With MACE-MPA-0 (machine-learned potential), we obtain for Cs$_{2}$SnS$_{2}$O$_{8}$ (R-3m) a lowest zone-center optical phonon frequency (negative if imaginary) of -34.05 cm-1.

With PET-OMAD-S (machine-learned potential), we obtain for Pd4Al3In5 (P-43m) a polycrystalline shear modulus in the Voigt-Reuss-Hill approximation of 24.08 GPa, a Hill Young's modulus E$_{H}$ of 66.52 GPa, a frequency of the highest optical mode at Γ in the computed cell of 232.9 cm-1, a ΔH$_{mix}$ relative to PdAl$_{2}$ (Fm-3m) and PdIn$_{2}$ (Fm-3m) of 50.17 meV per atom, a ν (Hill average) of 0.381 and a longitudinal sound velocity v$_{l}$ (polycrystalline) of 4.075 km/s.

With HSE, we obtain for alpha-germanium(II) sulfide a calculated band gap E$_{g}$ of 1.73 eV. When GeS (Pnma) is measured, the band gap is 1.65 eV (orthorhombic, direct).

Calculations on W$_{2}$NbRu$_{2}$Cu (P4mm) with optB88-vdW yield a calculated band gap E$_{g}$ of 0.00 eV.

With GGA-PBEsol, we obtain for ordered Sc$_{0.8}$In$_{0.2}$N (Immm) a volume per atom of 11.4 Å3/atom.

Calculations on ordered In$_{0.4}$Al$_{0.6}$As$_{0.8}$P$_{0.2}$ (R3m) with GGA-PBEsol yield a lowest zone-center optical phonon frequency (negative if imaginary) of 34.93 cm-1.

With GGA-PBEsol, we obtain for rosiaite-type strontium metaantimonate a calculated band gap E$_{g}$ of 2.90 eV. When it is measured, the band gap is 5.0 eV (powder, optical).

With r²SCAN, we obtain for GeSi$_{5}$ (I-4m2) (uniaxially strained by -2% along [110]) an a-axis length of 3.844 Å, a unit-cell parameter c of 16.50 Å, a calculated density of 2.903 g/cc, a mean nearest-neighbour distance of 2.357 Å, a minimum distance from Ge to its nearest neighbors of 2.384 Å and a longest Ge–X distance (X = first-shell neighbor) of 2.384 Å.

With PET-MAD-S 1.6 (machine-learned potential), we obtain for Y$_{2}$ZnIn (Amm2) a polycrystalline shear modulus in the Voigt-Reuss-Hill approximation of 28.07 GPa, a Hill Young's modulus E$_{H}$ of 72.61 GPa, a ν (Hill average) of 0.293, a longitudinal sound velocity v$_{l}$ (polycrystalline) of 4.085 km/s, a polycrystalline transverse sound velocity of 2.208 km/s and a Debye temperature Θ$_{D}$ from the average sound velocity of 248.3 K.

With GGA-PBEsol, we obtain for ScHf2B6 (P6/mmm) a bulk modulus of 245 GPa.

Calculations on CuZn$_{2}$BS$_{4}$ (I-4) with mBJ yield a directionally averaged hole effective mass (harmonic mean) of 0.951 m0.

Calculations on ordered W$_{0.5}$Mo$_{0.5}$Rh (Pmmm) with GGA-PBEsol yield a bulk modulus of 310 GPa.